Simulation summary

compound	symmetry	system	functional	result	measured
Rb2LiCrF6	Fm-3m, No. 225	-	r2SCAN+U	formation energy -3.2 eV per atom	-
HfClF3	Cmcm	-	rev-vdW-DF2	volume 17 Å³ per atom	-
Mg4HgIn	P4/mmm, No. 123	-	DFT (r2SCAN)	formation energy -0.1 eV per atom	-
Mo2Al3B10	P6/mmm, No. 191	pair: Al Mo	a learned potential	cost of the cheapest exchange of two atoms by a learned potential, in cells that it relaxed and DFT didn't -0.82 eV; height of the lowest other order in the smallest cells, or in any if it lies clearly below the crystal, by a learned potential, in cells that it relaxed and DFT didn't -51 meV per atom	-
RbKSiS3	C2/m	-	r2SCAN+rVV10	net magnetic moment 0.0 μB per atom	-
CsRbPd2Te4	P2/c	-	hybrid DFT (HSE06)	calculated least direct gap 1.10 eV	-
B2 TbZn	-	-	PBEsol, Reuss's bound at 300 K	Reuss bulk modulus at 300 K by PBEsol 63 GPa	-
LiSbO2	C2/c, No. 15	-	r2SCAN+rVV10	net magnetic moment 0.0 μB per atom	-
Li2IBr	R-3m	-	r2SCAN+D4	formation energy -1.5 eV per atom	-
Cu4MgS3	P-43m, No. 215	-	hybrid DFT (HSE06)	calculated band gap 0.0 eV	-
SrCuN	P42/mmc, No. 131	-	r2SCAN+rVV10	volume 17 Å³ per atom	SrCuN (Pnma): volume = 17.92 Å³/atom (diffraction)
CrBe2	P63/mmc, No. 194	-	DFT (r2SCAN)	volume 9 Å³ per atom	-
Li2ZnGa	F-43m, No. 216	-	r2SCAN+rVV10	density 4.40 g/cm³; energy above competing phases -7 meV/atom; cohesive energy 2.31 eV/atom; states at Fermi level 0.22 per eV per atom	-
CsZnAs	Cmce, No. 64	-	r2SCAN+rVV10 with independent particles and HSE06's gap	electronic permittivity by independent particles 7.51; spread of the onset of absorption between polarisations 0.74 eV; limiting solar efficiency of a film 500 nm thick 28.5 %; absorption coefficient at 589 nm 11.04 per μm	-
ScBC	P-6m2	-	DFT (PBEsol)	volume 9 Å³ per atom	-
HgSnF6	R-3, No. 148	-	r2SCAN with independent particles and HSE06's gap	electronic permittivity by independent particles 2.37; Abbe number 51.0; spread of the onset of absorption between polarisations 0.07 eV; absorption coefficient at 589 nm 0.00 per μm	-
K2MnTe2	Ibam	-	r2SCAN+rVV10	density-of-states mass of the electrons 5.05 mₑ; electron mass in the lightest direction 3.72 mₑ; electron mass in the heaviest direction 8.88 mₑ; electrons' distance to the next band at their edge 0.10 eV; density-of-states mass of the holes 6.95 mₑ; hole mass in the lightest direction 2.00 mₑ	-
scheelite-type SrZnF4	-	temperature: 300	Boltzmann equation in PET-MAD (on a structure that the potential relaxed and DFT didn't)	free path beyond which half of the heat is carried at 300 K by the Boltzmann equation in a learned potential 3.2 nm	-
KLiPdSb2	Cmcm, No. 63	-	r2SCAN+rVV10	lowest optical vibration at Γ 40 cm⁻¹; highest vibration at Γ, with the longitudinal shift 258 cm⁻¹	-
Cs2PdH4	I4/mmm, No. 139	-	hybrid DFT (HSE06)	calculated least direct gap 3.81 eV	-
Lu4TcTe2	I4/mcm, No. 140	-	r2SCAN+rVV10	density 9.18 g/cm³; energy above competing phases -33 meV/atom; cohesive energy 5.17 eV/atom; states at Fermi level 0.34 per eV per atom	-
AlCl3F6	R-3, No. 148	-	hybrid DFT (HSE06)	formation energy -1.5 eV per atom	-
CaLuNi	Cmcm	-	DFT (r2SCAN)	formation energy -0.3 eV per atom	-
Na2AlO2	R-3m, No. 166	-	r2SCAN+rVV10	net magnetic moment 0.0 μB per atom	-
Ac3Ge2S3	I4/mmm, No. 139	-	r2SCAN+rVV10	volume 28 Å³ per atom	-
ZrP2O6	R-3, No. 148	-	DFT (r2SCAN)	formation energy -2.8 eV per atom	-
CsHgScI6	R3, No. 146	-	r2SCAN+rVV10	hole mass in the heaviest direction 2.35 mₑ; holes' distance to the next band at their edge 0.11 eV; electrons' least distance to the next band, among the states near their edge 0.90 eV; holes' least distance to the next band, among the states near their edge 0.00 eV	-
CsGeSbCl6	R3m	-	r2SCAN+rVV10	density 2.80 g/cm³; cohesive energy 3.05 eV/atom	-
Be2ZrN2	P-3m1	-	r2SCAN+rVV10	width of the hyperbolic range of photon energy 1.77 eV; chroma C* 7; lightness L* 82; redness a* -3; yellowness b* 7; share of sunlight that a flat surface absorbs 43 %	-
Li6Ca2MgO6	R-3, No. 148	-	DFT (r2SCAN)	density 2.74 g/cm³; energy above competing phases 52 meV/atom; cohesive energy 4.55 eV/atom	-
Nb4CoBe	P4/mcc, No. 124	-	DFT (r2SCAN)	net magnetic moment 0.0 μB per atom	-
Cs2MgI2Br2	I4/mmm, No. 139	-	r2SCAN+rVV10	volume 39 Å³ per atom	-